Computed values

Q: What does PET-OMat-S (machine-learned potential) give for LiYPdSn (space group F-43m)?
A: The arithmetic mean of the Voigt and Reuss shear moduli is 43.40 GPa, the isotropic Young's modulus in the Voigt–Reuss–Hill (VRH) scheme is 110.5 GPa, the C11 is 118.0 GPa, the C12 is 62.29 GPa, the C44 is 58.47 GPa and the Poisson's ratio (Voigt–Reuss–Hill average) is 0.272.

Task: estimate the HSE06 result for cubic W3Al (space group Pm-3n).
Answer: computed E_g 0.0 eV

Q: What does HSEsol give for rhombohedral Ge3Sn6C (space group R3m) (at 6 GPa)?
A: The near-Fermi-level density of states (DOS, window half-width ≈ 0.2 eV) is 0.110 states/eV per atom.

Q: What does PBEsol give for hexagonal Cd5Ag (space group P-6m2) (on the lattice of Au5Ag)?
A: The phonon-limited basal-plane resistivity at 300 K is 4.224 μΩ-cm, the 300 K lattice-scattering resistivity along c is 3.865 μΩ-cm, the λ_ep is 0.196 and the mean free path of electrons at 300 K is 30.72 nm.

Task: estimate the PBEsol result for tetragonal YPt3Ga4 (space group P4/mmm) (remark: without LO-TO splitting).
Answer: top zone-centre optical mode 209 cm⁻¹

Q: What does SevenNet-0+D3(BJ) (machine-learned potential) give for rhombohedral LaYO2 (space group R-3m) (at 3 GPa)?
A: The mean atomic volume is 20 Å3/atom.

Task: estimate the LDA result for Cr3Si-type Mo3Si (on the lattice of Ti3Si) (remark: without LO-TO splitting).
Answer: top zone-centre optical mode 326 cm⁻¹

Task: estimate the WC result for orthorhombic Co2C (space group Pnnm) (-2.25% biaxial strain in the (001) plane, other dimensions held).
Answer: near-Fermi-level density of states (DOS, window half-width ≈ 0.2 eV) 0.864 states/eV per atom

Task: estimate the PBEsol result for orthorhombic MgCdZn2Te4 (space group Amm2) (remark: doubtful).
Answer: mean high-frequency relative permittivity 7.458, lattice thermal conductivity at 300 K, averaged over x, y and z 2.537 W/(m K), Tr(κ_L)/3 at 300 K with zero isotopic mass variance 2.567 W/(m K) and zero-frequency electronic refractive index (directional average) 2.731

Q: What does HSE06 give for corundum-type V2O3 (space group R-3c) (+1.6% uniaxial strain along [0001])?
A: The mean atomic volume is 10 Å3/atom.
Experimentally, unstrained V2O3 (R-3c) has a volume of 9.88 Å³/atom (diffraction).

Q: What does PBEsol give for tetragonal CdSb2 (space group I4_122)?
A: The near-Fermi-level density of states (DOS, window half-width ≈ 0.2 eV) is 0.149 states/eV per atom, the arithmetic mean of the Voigt and Reuss shear moduli is 14.42 GPa, the isotropic Young's modulus in the Voigt–Reuss–Hill (VRH) scheme is 38.14 GPa, the C11 is 39.44 GPa, the C12 is 31.43 GPa and the C13 is 31.16 GPa.

Task: estimate the mBJ result for stannite-type Cu2ZnSnSe4.
Answer: computed E_g 0.2 eV
Experimentally, Cu2ZnSnSe4 (tetragonal (kesterite or stannite), I-4) has a band gap of 0.95 eV (300 K, spectroscopic ellipsometry).

Task: estimate the rVV10 result for orthorhombic GaCl (space group Cmcm) (-0.8% uniaxial strain along [001]) (remark: doubtful: the gap is so narrow that the bands may be crossed or inverted).
Answer: computed E_g 0.1 eV

Q: What does PBEsol give for rhombohedral AgTlSe2 (space group R-3m) (+2.4% biaxial strain in the (11-20) plane) (remark: doubtful)?
A: The ΔE vs. the undeformed cell is 6.732 meV/atom.

Q: What does WC give for MgCd3Se2S2 (space group Cmm2)?
A: The heat of formation is -0.8 eV atom⁻¹.

Q: What does HSE06 give for Na2CsNbO4 (space group I-42m)?
A: The computed E_g is 5.4 eV.

Task: estimate the vdW-DF-C09 result for V6Mo3Mn2Cr (space group Cmmm).
Answer: near-Fermi-level density of states (DOS, window half-width ≈ 0.4 eV) 0.694 states/eV per atom

Task: estimate the r2SCAN+D3(BJ)-ATM result for BaSb2Bi (space group C2/m).
Answer: heat of formation -0.6 eV atom⁻¹

Q: What does MACE-MPA-0 (machine-learned potential) give for tetragonal VMn2 (space group I4/mmm)?
A: The wavenumber of the lowest-lying optical phonon at the Brillouin zone centre (negative if imaginary) is 182.5 cm⁻¹.

Task: estimate the MN12-SX result for Sc2In2GaN5 (space group R-3m).
Answer: computed E_g 2.4 eV

Q: What does PET-MAD-S 1.6 (machine-learned potential) give for monoclinic Li2LaYTe4 (space group P2/m)?
A: The arithmetic mean of the Voigt and Reuss shear moduli is 17.31 GPa, the isotropic Young's modulus in the Voigt–Reuss–Hill (VRH) scheme is 44.02 GPa, the Poisson's ratio (Voigt–Reuss–Hill average) is 0.272, the longitudinal wave speed c_L in a polycrystal is 3.258 km s⁻¹, the speed of sound (shear waves, polycrystal) is 1.824 km s⁻¹ and the Debye temperature Θ_D from the average sound velocity is 194.5 K.

Q: What does PBEsol give for monoclinic CaMg5Se6 (space group C2/m) (-0.5% biaxial strain in the (100) plane)?
A: The wavenumber of the lowest-lying optical phonon at the Brillouin zone centre (negative if imaginary) is 95.39 cm⁻¹, the mean high-frequency relative permittivity is 6.599 and the zero-frequency electronic refractive index (directional average) is 2.569.

Q: What does r²SCAN give for half-Heusler TiPtGe (+1.5% biaxial strain in the (110) plane) (remark: without LO-TO splitting)?
A: The top zone-centre optical mode is 246 cm⁻¹.

Task: estimate the PET-MAD-S 1.6 (machine-learned potential) result for orthorhombic Sr6Cu2AuBi3 (space group Immm) (on the lattice of Ca6Cu2AuBi3).
Answer: wavenumber of the lowest-lying optical phonon at the Brillouin zone centre (negative if imaginary) 35.52 cm⁻¹

Task: estimate the BEEF-vdW result for orthorhombic ordered Sr0.5Ca0.5Cu (space group Amm2).
Answer: near-Fermi-level density of states (DOS, window half-width ≈ 0.2 eV) 0.583 states/eV per atom and Fermi-surface average of v_F 5.016 10⁵ m/s

Task: estimate the PET-OMAD-S (machine-learned potential) result for double perovskite Rb2NaInF6 (remark: without LO-TO splitting).
Answer: top zone-centre optical mode 496 cm⁻¹

Q: What does WC give for tetragonal BaMgTe2 (space group P4/mmm) (remark: doubtful: it includes the strain energy of another functional's geometry)?
A: The mixing enthalpy with respect to Fm-3m BaTe and Fm-3m MgTe is 230.2 meV/atom.

Task: estimate the HSE06 result for tetragonal CdGaSn2 (space group P4/mmm) (on the lattice of InGaSn2).
Answer: computed E_g 0.0 eV

Task: estimate the r²SCAN result for InAl3N3P (space group Pm) (-1.5% biaxial strain in the (001) plane).
Answer: unit-cell parameter a 5.497 angstrom, unit cell dimension b 3.315 angstrom, cell parameter along the c axis 5.902 angstrom, D_calc 4.150 g/cm^3, nearest-neighbor distance averaged over all atoms 1.958 angstrom and minimum first-shell coordination distance d_min of P 2.244 angstrom

Task: estimate the HISS result for monoclinic Sn2PbGeSe2Te2 (space group Pm) (+0.8% biaxial strain in the (001) plane).
Answer: computed E_g 0.7 eV

Task: estimate the r²SCAN result for rhombohedral Sc2InAl2N5 (space group R-3m) (-1.2% biaxial strain in the (0001) plane).
Answer: wavenumber of the lowest-lying optical phonon at the Brillouin zone centre (negative if imaginary) 105.0 cm⁻¹, lattice thermal conductivity at 300 K, averaged over x, y and z 13.49 W/(m K), lattice thermal conductivity κ_⊥ (normal to c) at 300 K 16.46 W/(m K), lattice thermal conductivity in the c direction at 300 K 7.546 W/(m K) and Tr(κ_L)/3 at 300 K with zero isotopic mass variance 13.50 W/(m K)

Q: What does PBEsol give for trigonal Mg3Cd3Se5Te (space group P3m1) (-2.4% uniaxial strain along [0001], other dimensions held)?
A: The wavenumber of the lowest-lying optical phonon at the Brillouin zone centre (negative if imaginary) is 19.82 cm⁻¹.